First-principles data

LuCu2InO4 (space group P-3m1) | PBEsol | volume 14.0 Å³/atom
Bi2Mg2Sr (space group No. 164) | r²SCAN | volume 32.1 Å³/atom
Th2N2Te (space group I4/mmm) | HSE06 | volume 21.9 Å³/atom; vs experiment: volume = 21.81 Å³/atom (diffraction)
PaNdN2Se (space group No. 58) | r²SCAN | volume 19.1 Å³/atom
CuBi2KTe4 (space group No. 10) | r2SCAN+rVV10 | volume 33.0 Å³/atom
Be2ErSi2 (space group No. 139) | r²SCAN | volume 14.4 Å³/atom
AgPtBa2 (space group No. 31) | r²SCAN | volume 32.3 Å³/atom
Ba2Ru3ZnP4 (space group P4/nmm) | r2SCAN+rVV10 | volume 19.4 Å³/atom
Pd3La7 (space group No. 186) | r²SCAN | volume 30.8 Å³/atom
chalcopyrite InAgS2 (space group No. 122) | r²SCAN | volume 24.6 Å³/atom; vs experiment: volume = 24.16 Å³/atom (diffraction)
NiYP (space group No. 194) | r²SCAN | volume 16.8 Å³/atom
Os2CeB2 (space group No. 139) | r²SCAN | volume 15.3 Å³/atom
cubic Ca2Si | r2SCAN+rVV10 | volume 30.3 Å³/atom
Hg2Hf2U (space group No. 139) | r²SCAN | volume 22.3 Å³/atom
GaRh3La2 (space group No. 166) | r²SCAN | volume 19.1 Å³/atom
cubic double perovskite GaSr2SbO6 | LDA | volume 11.8 Å³/atom